Simulation summary

r2SCAN+rVV10 run on vacancy-ordered double perovskite Rb2HfBr6 (Fm-3m) finished: net magnetic moment μ = 0.00 Bohr magnetons per atom
r²SCAN run on BaCu2Ge2 (I4/mmm) finished: net magnetic moment μ = 0.00 Bohr magnetons per atom
r2SCAN+rVV10 run on vacancy-ordered double perovskite Rb2TiBr6 finished: net magnetic moment μ = 0.00 Bohr magnetons per atom
r2SCAN+rVV10 run on ScInS2 (R-3m) finished: net magnetic moment μ = 0.00 Bohr magnetons per atom
r²SCAN run on LaRh5Si2 (Immm) finished: net magnetic moment μ = 0.00 Bohr magnetons per atom
r²SCAN run on LaMnSi2 (Cmcm) finished: net magnetic moment μ = 0.00 Bohr magnetons per atom [experimental value: net moment 0.45 μB/atom (extrapolated to infinite field, at 4.2 K, by magnetic measurements, on a polycrystal)]
r²SCAN run on BeGa2Se4 (I-42m) finished: net magnetic moment μ = 0.00 Bohr magnetons per atom